[r²SCAN] BaVO3Br (Pnma): enthalpy of formation = -2.77 eV/atom
[r2SCAN+rVV10] InS (R3m): mean atomic volume = 26.3 Å3/atom; vs experimental value: InS (Pnnm): volume = 23.29 Å³/atom (diffraction)
[G0W0 from r2SCAN] Hf2As4O13 (P2_1), start: r²SCAN: lowest direct Eg^QP (G0W0 from r2SCAN) = 5.71 eV, ΔEg (direct minus fundamental, G0W0 from r²SCAN) = 0.05 eV
[r²SCAN] ZrNi4Ag (F-43m): enthalpy of formation = -0.32 eV/atom
[r²SCAN] TiV2Tc2 (I4/mmm), (116) surface: WF = 3.79 eV
[r2SCAN+rVV10] (1 1 0) PtInSn surface (F-43m): surface energy σ = 1.12 J/m²
[r²SCAN] Ca2PaN3 (C2/c), neutral N vacancy, N-rich: energy of formation = 4.33 eV
[r²SCAN] Er4Mg3Si2 (Cmmm): volumetric mass density = 6.17 g/cm^3, signed distance to the hull of all other phases (positive above) = 84 meV/atom, total density of states (TDOS) at EF = 0.48 per eV per atom
[r2SCAN+rVV10] ZnGa2SnN4 (Pmn21), (230) surface: surface energy σ = 1.93 J/m²
[r²SCAN] LiRh2O4 (P2/m): mean atomic volume = 10.9 Å3/atom
[r²SCAN] LiPaO3 (Cmcm): mean atomic volume = 11.5 Å3/atom
[r²SCAN] BaCe2ZrN4 (Cmmm): mean atomic volume = 16.1 Å3/atom